DFT (r2SCAN) run on CaReN3 (C2/c) finished: shear modulus = 37 GPa, Young's modulus = 90 GPa
DFT (r2SCAN) run on AgZn2InTe4 (I-42m) finished: volume = 31.2 Å³/atom
hybrid DFT (HSE06) run on In5As3Se3 (Pmm2) finished: calculated least direct gap = 0.87 eV, calculated band gap with spin-orbit coupling = 0.85 eV
DFT (r2SCAN) run on AgRhTe4 (#14) finished: magnetic moment = 0.00 μB/atom
DFT (r2SCAN) run on Ba2Zn3As2O2 (I4/mmm), (116) surface finished: surface energy = 0.72 J/m2
DFT (r2SCAN) run on NiAs-type PtSb (P63/mmc) finished: formation energy = -0.43 eV/atom [experiment: formation enthalpy -105 kJ/mol, or -0.545 eV/atom (298.15 K, direct synthesis calorimetry)]
r2SCAN+rVV10 run on Pb4Bi2S7 (#166) finished: volume = 26.1 Å³/atom
DFT (r2SCAN) run on CdIn26P26Se (#216), spin polarization neglected finished: formation energy = -0.38 eV/atom
hybrid DFT (HSE06) run on TlHPO3 (#14) finished: calculated band gap = 4.51 eV
r2SCAN+U ΔSCF, scaled to measurement run on BaGa2I6 (#146) finished: estimated energy of Ce³⁺'s lowest 4f-5d absorption = 3.00 eV
DFT (r2SCAN) run on ZrZn3(11-20) (#194) finished: surface energy = 1.44 J/m2
RPBE run on MnP-type RuP(011) (remark: on (011), C nearest to Ru, O to P, at a higher saddle than the lowest, with the bond at 1.24 Å) finished: transition-state energy for splitting CO2 in RPBE = 1.44 eV